First-principles data

We ran DFT-PBEsol on rhombohedral ZnSiN₂ (space group R3m) and found that its average volume per atom is 10.5 Å³ per atom.
We ran DFT-PBEsol on a (0001)-oriented C40 CrSi₂ surface (6.3 Å thick) and found that its surface energy γ is 2.15 J/m^2.
When KTlAg6Se4 (space group Cm) is calculated with DFT-PBE, the CBM effective mass is 0.24 mₑ.
We ran DFT-PBEsol on a (001)-oriented cubic ReTe₂ surface (space group Pa-3) (9.8 Å thick) and found that its average nearest-neighbor distance is 2.626 angstrom, its extent of the slab's atomic coordinates along the surface normal is 8.106 angstrom and its minimum distance between any two atoms is 2.566 angstrom.
When AuCuSnBi (space group P3m1) is calculated with PET-OMAD-S (machine-learned potential), the average volume per atom is 21.7 Å³ per atom.
When the point defect v_Ge× in rhombohedral GeSb₂Se₂Te₂ (space group R3m) (28-atom cell, chemical potentials of the pure elements) is calculated with SevenNet-l3i5 (machine-learned potential) (remark: doubtful: it includes the strain energy of another functional's geometry), the defect formation energy is 0.88 eV.
We ran DFT-PBEsol on the point defect Sn_Sc (next to 4 As and 2 Se) in orthorhombic Sc₂ZrAs₂Se₂ (space group Pmmm) (biaxial ε∥ = +4.5% on (010) ≡ {001}_tet, 25% Sn) and found that its DOS within ~0.4 eV of EF is 0.330 states/eV per atom.
We ran DFT (LDA) on a (10-10) film of Na3Bi (about 9 Å thick, with K for the outermost Na) and found that its computed band gap is 0.00 eV.
We ran DFT (LDA) on a (010)-oriented monoclinic InGa₄As₃Sb₂ surface (space group Cm) (8.4 Å thick) and found that its computed band gap is 0.81 eV.
We ran r2SCAN+rVV10 on Pb3MgNb2O9 (space group P-3m1) and found that its E_form is -2.35 eV per atom.
We ran PET-MAD-S 1.6 (machine-learned potential) on hexagonal ZrSiC₂ (space group P6₃mc) and found that its E_form is -0.05 eV per atom.
We ran DFT (LDA) on cubic Sc₆InSnC₂ (space group Fm-3m) (remark: doubtful) and found that its DOS within ~0.4 eV of EF is 0.336 states/eV per atom.
When a neutral O vacancy (site 4 of 6) in Mg3MnZn2O6 (space group P3m1) (36-atom cell) is calculated with DFT-PBEsol (remark: not the ground state), the mean radial displacement of the defect's first coordination shell (positive outward) is -0.222 angstrom and the displacement d_max of the most displaced host atom is 0.361 angstrom.
When a (010)-oriented monoclinic GeSiO₄ surface (space group P2₁/c) (8.7 Å thick) is calculated with HSE06@PBE, the computed band gap is 4.61 eV.
We ran r2SCAN+rVV10 on hexagonal BN (space group P-6m2) and found that its computed minimum direct band gap is 5.089 eV. As measured, BN (hexagonal (layered), P63/mmc) has a smallest direct gap of 6.42 eV (film, 300 K, photocurrent excitation spectroscopy).
When the point defect v_N× (site 1 of 2) in β-Si₃N₄ (42 atoms/cell) is calculated with DFT-PBEsol, the mean radial displacement of the defect's first coordination shell (positive outward) is -0.093 angstrom and the displacement d_max of the most displaced host atom is 0.093 angstrom.